NdAl2Ge2 (P-3m1): calculated and measured properties

Volume: calculated: SevenNet-l3i5 (machine-learned potential) 22.1 Å³/atom; vdW-DF-cx 21.43 Å³/atom; PBEsol 21.25 Å³/atom; r2SCAN 21.74 Å³/atom | expt.: 21.57 Å³/atom (diffraction)
Lattice constant a: calculated: PBEsol 4.224 Å | expt.: 4.269 Å (diffraction)
Lattice constant c: calculated: PBEsol 6.874 Å | expt.: 6.832 Å (powder, X-ray diffraction)